{"formula": "orthorhombic Fe₂PtPd₃Ni₂", "sg": "Amm2, no. 38", "xc": "PET-OMat-S (machine-learned potential)", "mean atomic volume [Å3/atom]": 13.6}
{"formula": "Si2N2O", "sg": "Cmc21", "xc": "PBE+D3(BJ)", "mean atomic volume [Å3/atom]": 11.8, "observed": "volume 11.81 Å³/atom (diffraction)"}
{"formula": "ScAlO3", "sg": "R3m", "xc": "TPSS", "mean atomic volume [Å3/atom]": 10.1, "observed": "ScAlO3 (Pnma): volume 9.30 Å³/atom (293 K, diffraction)"}
{"formula": "trigonal tellurium", "sg": "P3₁21, no. 152", "xc": "revPBE+D3(BJ)", "mean atomic volume [Å3/atom]": 30.9, "observed": "volume 33.99 Å³/atom (diffraction)"}